Computed values

Tl<sub>2</sub>NiSbO<sub>5</sub> in P1, triclinic by DFT-r2SCAN → magnetic moment per atom 0.00 μB per atom
SrNiGe<sub>2</sub> in Cmcm, orthorhombic by DFT-r2SCAN → magnetic moment per atom 0.00 μB per atom
HoAgSe<sub>2</sub> in P3m1, trigonal by DFT-r2SCAN (remark: 4f moments left out) → magnetic moment per atom 0.00 μB per atom
Tb(OH)3 in P2/m by DFT-r2SCAN (remark: 4f moments left out) → magnetic moment per atom 0.00 μB per atom [experiment: Tb(OH)3 (P63/m): net moment 1.29 μB/atom (along c, by magnetisation measurements, on a single crystal)]